First-principles data

Task: estimate the DFT (PBEsol) result for hexagonal Ga1 In1 Se3 (P6₃/mmc).
Answer: volume 25 Å³/atom

Q: What does LDA (VWN) give for hexagonal In1 Te1 (P6₃/mmc) (remark: doubtful: the gap is so narrow that the bands may be crossed or inverted)?
A: The computed band gap is 0.1 eV.
In experiments on In1 Te1 (P63/mmc), the band gap is 2.1 eV (film, 1 layer, scanning tunnelling spectroscopy).

Q: What does DFT (r2SCAN) give for LiNbO3-type MgSiO₃?
A: The mean electron effective mass is 0.43 m_e.

Q: What does GW (G0W0 from LDA) give for rhombohedral K1 Nb1 Se3 (R3m)?
A: The computed band gap is 0.8 eV.

Q: What does revPBE give for wurtzite AlP (P63mc) (at 1 GPa)?
A: The computed smallest direct gap is 2.525 eV.
In the lab, AlP (zincblende, F-43m) at ambient pressure shows a smallest direct gap of 3.63 eV (at zone centre, extrapolated to 0 K).

Task: estimate the PET-OMat-S (machine-learned potential) result for monoclinic B1 In3 N6 Sc2 (Cm).
Answer: lowest optical phonon at the zone centre (negative if imaginary) -308.4 cm⁻¹

Q: What does HSE06@PBE give for monoclinic ordered GeSe₀.₅Te₀.₅ (Cm)?
A: The computed band gap is 0.6 eV.

Task: estimate the vdW-DF result for cubic Ag1 Au1 (Pm3̄m).
Answer: computed band gap 0.0 eV

Task: estimate the GW (G0W0 from PBE) result for 4H-SiC (+1% uniaxial strain parallel to [0001]).
Answer: computed band gap 3.0 eV
When unstrained SiC (4H polytype, P63mc) is measured, the band gap is 3.26 eV.

Task: estimate the DFT (PBE) result for orthorhombic Ba2 Cr1 Cu1 F8 (Fmmm) (+1.5% (100) biaxial strain).
Answer: lattice constant a 8.765 Å, lattice constant b 8.536 Å, lattice constant c 11.36 Å, density 4.239 g/cm³, mean distance to the nearest neighbour 2.080 Å and shortest distance from F to its first shell of neighbours 1.938 Å

Q: What does DFT (PBE) give for monoclinic Mg1 Mn1 O1 S1 (Cm)?
A: The formation energy is -1.4 eV/atom.

Task: estimate the DFT (r2SCAN) result for hexagonal Hf1 Mo1 N2 (P6̄m2).
Answer: density of states within about 0.2 eV of the Fermi level 0.405 states/eV per atom and mean Fermi velocity 4.637 10⁵ m/s

Task: estimate the DFT (PBE) result for β-NbNO (-3% uniaxial strain parallel to [001]).
Answer: energy relative to the unstrained cell 11.58 meV/atom and uniaxial stress, positive in tension -10.97 GPa

Q: What does DFT (PBEsol) give for monoclinic Nb1 O5 Ta1 (Pm) (-1.5% (001) biaxial strain)?
A: The volume is 13 Å³/atom.

Q: What does DFT (PBE) give for trigonal Al4 As3 B4 P5 (P3m1)?
A: The lattice constant a is 3.583 Å, the lattice constant c is 24.40 Å, the density is 3.249 g/cm³ and the mean distance to the nearest neighbour is 2.170 Å.

Task: estimate the SCAN result for orthorhombic Hf2 K1 S6 Y1 (Amm2).
Answer: computed band gap 1.0 eV

Q: What does DFT (r2SCAN) give for monoclinic C5 Ge1 Si5 Sn1 (Cm) (-1% (001) biaxial strain)?
A: The density of states within about 0.4 eV of the Fermi level is 0.134 states/eV per atom, the energy relative to the unstrained cell is 2.101 meV/atom and the mean in-plane stress, positive in tension is -2.030 GPa.

Q: What does HSE06@PBE give for trigonal Ag3 Cs1 O2 (P3̄m1)?
A: The computed band gap is 2.5 eV.

Task: estimate the DFT (r2SCAN) result for Nb2WMo3 (Cmm2).
Answer: density of states within about 0.2 eV of the Fermi level 0.507 states/eV per atom

Q: What does PBE0@PBE give for tetragonal Hf1 O8 Si2 Sn1 (I4̄m2)?
A: The computed smallest direct gap is 5.145 eV.

Task: estimate the DFT (PBEsol) result for hexagonal Ir1 Pd1 Re6 (P6̄m2).
Answer: density of states within about 0.2 eV of the Fermi level 0.482 states/eV per atom

Q: What does MACE-MPA-0 (machine-learned potential) give for monoclinic O3 Sc2 (C2/m)?
A: The volume is 12 Å³/atom.
When O3 Sc2 (Ia-3) is measured, the volume is 11.80 Å³/atom (diffraction).

Q: What does PBE+D3(BJ) give for In9Al2GaTe3Se9 (P31m) (+2% biaxial strain in the (0001) plane)?
A: The strain normal to the (0001) plane is -1.219 %.

Task: estimate the DFT (PBE) result for trigonal La1 O3 Ti1 (P3̄m1) (P = 2.5 GPa).
Answer: lattice constant a 3.682 Å, lattice constant c 11.17 Å, density 5.944 g/cm³, mean distance to the nearest neighbour 2.172 Å, shortest distance from Ti to its first shell of neighbours 1.943 Å and longest distance from Ti to its first shell of neighbours 2.157 Å

Task: estimate the DFT (PBE) result for monoclinic Al2 Ga1 N4 Sc1 (Cm) (P = 7.5 GPa).
Answer: mean electron effective mass 0.30 m_e

Task: estimate the DFT (PBE) result for Pb2SeTe (P3m1).
Answer: formation energy -0.4 eV/atom

Task: estimate the DFT (PBEsol) result for HfO2 (P42/nmc) (-1.2% biaxial strain in the (001) plane).
Answer: strain normal to the (001) plane 0.566 %

Task: estimate the EAM (force field) result for body-centered cubic Zr (P = 0.5 GPa).
Answer: volume 23 Å³/atom
In the lab, Zr (Im-3m) at ambient pressure shows a volume of 23.72 Å³/atom (diffraction).

Q: What does PET-OMat-S (machine-learned potential) give for orthorhombic Fe2 Ir1 Ni2 Pt3 (Pmmm)?
A: The bulk modulus is 140 GPa.

Task: estimate the DFT (PBE) result for tetragonal Ca2 Fe1 Nb1 O6 (P4/mmm).
Answer: volume 12 Å³/atom

Q: What does MACE-MPA-0 (machine-learned potential) give for monoclinic C1 O6 Si2 (C2)?
A: The lowest optical phonon at the zone centre (negative if imaginary) is 132.6 cm⁻¹.

Q: What does DFT (PBEsol) give for Cs2AuTlI6 (P4/mmm)?
A: The density of states within about 0.2 eV of the Fermi level is 0.257 states/eV per atom.